compound  symmetry  case  theory  volume [Å³/atom]  measured
NaAg₃HfTe₄  P4̄3m  -  LDA  30  -
NbN  I4₁md  -  SevenNet-l3i5 (machine-learned potential)  11  NbN (Fm-3m): volume = 10.52 Å³/atom (diffraction)
Pb₂Sn₂MgCdTe₆  C2  -  PBEsol  30  -
W2Pt3  I4/mmm  -  PET-OMAD-S (machine-learned potential)  15  -
HfZrPdS₆  P1  under biaxial strain of +1% in the (010) plane  HSE06+D3  21  -
HfZr₂S₅Te  P1  under biaxial strain of -2% in the (001) plane  HSE06+D3  24  -
layered perovskite Sr₂VO₄  -  -  PET-OMat-S (machine-learned potential)  14  volume = 13.22 Å³/atom (diffraction)
Mn₄SnSb₃  P6̄m2  parallel (FM) spin order  PBEsol  19  -